First-principles data

CuFeC2O6 in R-3
functional: DFT (PBE)
density: 4.051 g/cm³
mean distance to the nearest neighbour: 1.465 Å
lattice constant a: 4.708 Å
lattice constant c: 15.33 Å
mean distance from the Cu site to its 6 nearest neighbours: 2.207 Å

cubic K3Bi
functional: GW (G₀W₀@PBE)
calculated band gap: 0.67 eV

CsSnClIBr in P4/mmm, +2.4% uniaxial strain along [100]
functional: r2SCAN meta-GGA
hole mass (harmonic mean over directions): 0.056 m_e
uniaxial stress, positive in tension: 0.956 GPa

SrMgS2 in R-3m
functional: MACE-MPA-0 (machine-learned potential)
lowest optical phonon at the zone centre (negative if imaginary): 122.3 cm⁻¹

tungsten sulfide (WS2), two-dimensional structure, +1% equibiaxial in-plane strain
functional: GFN1-xTB (tight binding)
remark: doubtful
hole mass (harmonic mean over directions): 0.967 m_e

Hf3CN2 in P6322, hexagonal, +1.6% equibiaxial strain in (0001)
functional: r2SCAN meta-GGA
volume: 12.2 Å³/atom

hcp Ag
functional: RPBE
density of states within about 0.2 eV of the Fermi level: 0.296 states/eV per atom
mean Fermi velocity: 13.19 10⁵ m/s

MoW3 in Fm-3m
functional: DFT (PBEsol)
calculated band gap: 0.00 eV

yttrium lutetium oxide (YLuO3) in R-3c, rhombohedral
functional: MACE-MPA-0 (machine-learned potential)
volume: 14.1 Å³/atom

Pd-Cu compound Pd3Cu in I4/mmm, tetragonal
functional: DFT (PBEsol)
density of states within about 0.2 eV of the Fermi level: 1.283 states/eV per atom
mean Fermi velocity: 2.407 10⁵ m/s
shear modulus (Hill average): 56.86 GPa
Young's modulus (Hill average): 155.4 GPa
elastic constant C11: 232.2 GPa
elastic constant C12: 184.2 GPa

indium aluminum antimonide (In6AlSb7) in R3, rhombohedral
functional: DFT (PBE)
lattice constant a: 12.30 Å
lattice constant c: 11.39 Å
density: 5.237 g/cm³
mean distance to the nearest neighbour: 2.810 Å
shortest distance from Al to its first shell of neighbours: 2.714 Å
longest distance from Al to its first shell of neighbours: 2.718 Å

6H-SiC in P63mc, hexagonal, +1% equibiaxial strain in (0001)
functional: GW (G₀W₀@PBE)
calculated smallest direct gap: 4.050 eV
experiment: unstrained SiC (cubic, F-43m): smallest direct gap 6.0 eV (300 K)

Cu-Au-Ni-Ga compound CuAuNiGa in F-43m, cubic
functional: DFT (PBE)
volume: 13.8 Å³/atom

ordered Ga0.75Al0.25P in Cm, monoclinic, ε_biax = +3% in the (001) plane, all other strains zero
functional: MS2
hole mass (harmonic mean over directions): 0.278 m_e

MgCoGeO4 in Imma, orthorhombic
functional: rigid-ion Morse (force field)
lowest optical phonon at the zone centre (negative if imaginary): 153.4 cm⁻¹

BaHgSe2 in R-3m
functional: DFT (PBE)
lowest optical phonon at the zone centre (negative if imaginary): 49.12 cm⁻¹

Hf2Zr3N5 in R-3m
functional: PET-OMAD-S (machine-learned potential)
formation energy: -1.96 eV/atom

BaGaGeH in P3m1, trigonal, +4.5% equibiaxial strain in (11-20)
functional: r2SCAN meta-GGA
remark: without LO-TO splitting
highest zone-center phonon frequency: 1109 cm-1

ordered PbSn0.5Ge0.5 in P-4m2, tetragonal, uniaxial strain ∥ [110]: -3%, transverse dimensions constant
functional: DFT (PBEsol)
density of states within about 0.2 eV of the Fermi level: 0.189 states/eV per atom
mean Fermi velocity: 6.974 10⁵ m/s
energy relative to the unstrained cell: 5.295 meV/atom
uniaxial stress, positive in tension: -1.581 GPa

B20 RuSi
functional: SevenNet-l3i5 (machine-learned potential)
volume: 13.4 Å³/atom

KLaPdO3 in C2/m, +0.8% biaxial strain in the (010) plane
functional: SevenNet-l3i5 (machine-learned potential)
volume: 16.8 Å³/atom
experiment: unstrained KLaPdO3 (C2/m): volume 15.97 Å³/atom (294 K, diffraction)

beta-NaS, +1.5% equibiaxial strain in (11-20)
functional: DFT (PBEsol)
lowest optical phonon at the zone centre (negative if imaginary): 59.70 cm⁻¹

ordered Mg0.5Zn0.5S0.5Se0.5 in P3m1, trigonal, +2% equibiaxial strain in (0001)
functional: DFT (PBE)
strain normal to the (0001) plane: -1.397 %

tantalum zirconium carbide (TaZrC2) in P4/mmm, tetragonal
functional: DFT (PBE)
resistivity times mean free path, ρλ (in the basal plane): 10.29 10⁻¹⁶ Ω m²
resistivity times mean free path, ρλ (along c): 9.340 10⁻¹⁶ Ω m²

ordered MoS0.5Se1.5 in P3m1, trigonal
functional: PBE+D3(BJ)
volume: 19.0 Å³/atom

ordered PbTe0.5S0.5 in P4/mmm, tetragonal
functional: DFT (PBE)
volume: 31.5 Å³/atom

LiO4Cl, sheet
functional: PBE+D3(BJ)
ionization energy: 7.94 eV

RhAl3 in P-6m2
functional: PET-OMat-S (machine-learned potential)
bulk modulus: 103 GPa

Nb-Co compound NbCo2 in P-3m1, trigonal
functional: LAK
density of states at the Fermi level: 0.889 states/eV per atom
mean Fermi velocity: 3.935 10⁵ m/s
spin polarisation near the Fermi level: -36.11 %
largest spin moment on one atom: 1.860 μB

WMoSe4 in Pmmn
functional: r2SCAN+D3(BJ)-ATM
remark: without LO-TO splitting
highest zone-center phonon frequency: 343 cm-1

rock salt ZrN in Fm-3m, cubic
functional: DFT (PBE)
volume: 12.0 Å³/atom
experiment: volume 11.99 Å³/atom (diffraction)

Nb3MoCrN5 in P3m1, at 6 GPa
functional: DFT (PBEsol)
density of states within about 0.2 eV of the Fermi level: 0.436 states/eV per atom